Computed values

| compound | symmetry | experiment | method | result |
|---|---|---|---|---|
| BaBeGeO4 | Pna21 | - | HSE06 hybrid DFT | calculated lowest direct bandgap 5.66 eV |
| CuBS₂ | I4̄2d | band gap = 3.61 eV (powder, UV-Vis diffuse reflectance) | HSE06 hybrid DFT | calculated lowest direct bandgap 2.74 eV |
| Ga₂O₃ | P6₃/mmc | Ga2O3 (β): band gap = 4.6 eV (bulk sample, REELS); Ga2O3 (β, C2/m): smallest direct gap = 4.9 eV (ARPES) | HSE06 hybrid DFT | calculated lowest direct bandgap 3.94 eV; calculated energy gap including spin-orbit interaction 3.94 eV |
| Sr₂PbSnTe₄ | R3̄m | - | HSE06 hybrid DFT | calculated lowest direct bandgap 1.87 eV; calculated energy gap including spin-orbit interaction 1.31 eV |